C4H10K2O12P4Zn2 (P-1): calculated and measured properties

Volume: expt.: 11.18 Å³/atom (293 K, diffraction) | calculated: r2SCAN+rVV10 10.93 Å³/atom